Calculated properties

Task: estimate the PBEsol result for NaLaTi2S6 (Amm2) (remark: doubtful: the cell isn't fully relaxed).
Answer: ΔH_f -1.5 eV/atom

Task: estimate the PBE result for a 2D slab of YCI (+2% uniaxial strain along a shortest lattice vector).
Answer: vacuum work function 4.4 eV

Q: What does PBE give for Na2IrO3 (C2/m) (+0.75% uniaxial strain along [100])?
A: The a-axis length is 5.581 angstrom, the cell parameter along the b axis is 9.545 angstrom, the lattice parameter c is 5.635 angstrom, the crystal density is 6.722 g/cc, the average nearest-neighbor distance ⟨d_NN⟩ is 2.142 angstrom and the d_min(Ir–first shell) is 2.057 angstrom.
When Na2IrO3 (C2/m) is measured, a = 5.43, b = 9.4, c = 5.61 Å (single crystal, single-crystal XRD, on the paper's own axes).

Task: estimate the PBEsol result for BaCaTi2O6 (R3m).
Answer: average electron effective mass 0.93 m₀